Calculated properties

- rhombohedral Zn2STe (R3m, No. 160): MACE-MPA-0 (machine-learned potential) elastic tensor component C44 18.39 GPa, VRH Poisson's ratio 0.311, longitudinal sound speed in the polycrystalline material 3.967 km s⁻¹, transverse acoustic velocity vT in polycrystalline form 2.078 km s⁻¹, Debye temperature (elastic) 237.6 K
- CaF2-type nickel disilicide: GGA-PBE elastic tensor component C44 70.00 GPa
- trigonal CoPt2Ni (P3m1, No. 156): PET-OMat-S (machine-learned potential) elastic tensor component C44 39.91 GPa, VRH Poisson's ratio 0.354, longitudinal sound speed in the polycrystalline material 4.446 km s⁻¹, transverse acoustic velocity vT in polycrystalline form 2.115 km s⁻¹, Debye temperature (elastic) 296.8 K
- tetragonal Pt2RhCu9 (P4/mmm, No. 123): MACE-MPA-0 (machine-learned potential) elastic tensor component C44 90.26 GPa
- rhombohedral TlInSSe (R3m, No. 160): SevenNet-l3i5 (machine-learned potential) elastic tensor component C44 18.85 GPa, VRH Poisson's ratio 0.320, longitudinal sound speed in the polycrystalline material 3.125 km s⁻¹, transverse acoustic velocity vT in polycrystalline form 1.607 km s⁻¹, Debye temperature (elastic) 180.0 K
- ScTaPd6 (P4/mmm): PET-OMat-S (machine-learned potential) elastic tensor component C44 101.7 GPa
- SrCaV2O6 (P4/mmm): SevenNet-0 (machine-learned potential) elastic tensor component C44 62.34 GPa
- InGa2P3 (P63mc), on the lattice of InGa2As3: PET-OMat-S (machine-learned potential) elastic tensor component C44 31.82 GPa, VRH Poisson's ratio 0.117, longitudinal sound speed in the polycrystalline material 4.690 km s⁻¹, transverse acoustic velocity vT in polycrystalline form 3.088 km s⁻¹, Debye temperature (elastic) 340.8 K
- trigonal CoCuNi (P3m1, No. 156): EAM (force field) elastic tensor component C44 60.08 GPa, VRH Poisson's ratio 0.303, longitudinal sound speed in the polycrystalline material 5.284 km s⁻¹, transverse acoustic velocity vT in polycrystalline form 2.811 km s⁻¹, Debye temperature (elastic) 417.3 K
- rhombohedral In5PAs4 (R3m, No. 160): PET-OMAD-S (machine-learned potential) elastic tensor component C44 22.32 GPa, VRH Poisson's ratio 0.297, theoretical Vickers hardness (Hv, empirical model) 3.911 GPa, longitudinal sound speed in the polycrystalline material 4.067 km s⁻¹, transverse acoustic velocity vT in polycrystalline form 2.184 km s⁻¹, Debye temperature (elastic) 240.1 K
- TiYAl2O6 (P4/mmm): MACE-MPA-0 (machine-learned potential) elastic tensor component C44 75.55 GPa, VRH Poisson's ratio 0.281, longitudinal sound speed in the polycrystalline material 8.517 km s⁻¹, transverse acoustic velocity vT in polycrystalline form 4.699 km s⁻¹, Debye temperature (elastic) 725.1 K
- tetragonal Ni4CuAl3 (P4/mmm, No. 123): PET-OMat-S (machine-learned potential) elastic tensor component C44 121.8 GPa
- trigonal Zn4SSeTe2 (P3m1, No. 156): PET-OMat-S (machine-learned potential) elastic tensor component C44 20.19 GPa, VRH Poisson's ratio 0.296, longitudinal sound speed in the polycrystalline material 4.002 km s⁻¹, transverse acoustic velocity vT in polycrystalline form 2.153 km s⁻¹, Debye temperature (elastic) 242.6 K
- HfNbN2 (P3m1): MACE-MPA-0 (machine-learned potential) (remark: doubtful: it relaxed to a cell whose proportions differ from the given one's by over 8%) elastic tensor component C44 42.85 GPa, VRH Poisson's ratio 0.411, longitudinal sound speed in the polycrystalline material 5.301 km s⁻¹, transverse acoustic velocity vT in polycrystalline form 2.065 km s⁻¹, Debye temperature (elastic) 291.1 K
- YNb (P-6m2): PET-OMAD-S (machine-learned potential) elastic tensor component C44 20.00 GPa, VRH Poisson's ratio 0.424, longitudinal sound speed in the polycrystalline material 3.895 km s⁻¹, transverse acoustic velocity vT in polycrystalline form 1.417 km s⁻¹, Debye temperature (elastic) 169.6 K
- NbN (Fm-3m): GGA-PBE elastic tensor component C44 83.68 GPa, VRH Poisson's ratio 0.310, longitudinal sound speed in the polycrystalline material 7.708 km s⁻¹, transverse acoustic velocity vT in polycrystalline form 4.046 km s⁻¹, Debye temperature (elastic) 609.8 K; vs observed: C44 = 117 GPa (295 K, neutron scattering), Poisson's ratio = 0.26 (sound velocity), Debye temperature = 363 K (calorimetric, heat capacity); NbN (hexagonal epsilon-NbN, P63/mmc): longitudinal speed of sound = 8.77 km/s (ceramic, 300 K, ultrasonic interferometry), transverse speed of sound = 4.91 km/s (ceramic, 300 K, ultrasonic interferometry)